First-principles data

When indium gallium phosphide (InGaP₂) [P3m1, No. 156] (+1.5% (0001) biaxial strain) is calculated with vdW-DF (remark: doubtful: the gap is so narrow that the bands may be inverted), the conduction-band effective mass is 0.03 m_0. When InGaP2 (alloy, F-43m) is measured, the electron mass is 0.092 m_e (film, optically detected cyclotron resonance).